We ran PBE+U on Ga3IrGd2 (P63/mmc, hexagonal) and found that its net moment is 2.43 μB/atom. When PtFeB2 (Amm2, orthorhombic) is calculated with PBE, the net moment is 0.32 μB/atom. We ran PBE on Ga2Pd2Sm (I4/mmm, tetragonal) (-0.8% uniaxial strain along [100]) and found that its net moment is 1.20 μB/atom. We ran PBE+U on Mn4MgO9 (P4/n, tetragonal) and found that its net moment is 0.86 μB/atom. When H2InTiO4 (Pm, monoclinic) (on the lattice of H2InCrO4) is calculated with PBE, the net moment is 0.12 μB/atom. We ran r²SCAN on NiPtFeCr (Pmm2, orthorhombic) (+1.5% biaxial strain in the (100) plane) and found that its net moment is 0.03 μB/atom. We ran PBE+U on VNi3AsO8 (C2/m, monoclinic) and found that its net moment is 0.46 μB/atom. We ran PW91 on Heusler InMnNi2 and found that its net moment is 1.08 μB/atom. As measured, it has a saturation moment per atom of 1.085 μB (low-temperature magnetization). When ScCo4Si (P-6m2) (+2.4% biaxial strain in the (0001) plane) is calculated with PBEsol, the net moment is 0.67 μB/atom. We ran r²SCAN on NiCoSrBaO5 (Pmmm, orthorhombic) and found that its net moment is 0.50 μB/atom. When AlMn3Mg2S8 (R-3m, rhombohedral) is calculated with PBEsol, the net moment is 0.47 μB/atom. When Co3MgO4 (P2/m, monoclinic) (-2.4% uniaxial strain along [010]) is calculated with PBEsol, the net moment is 0.00 μB/atom.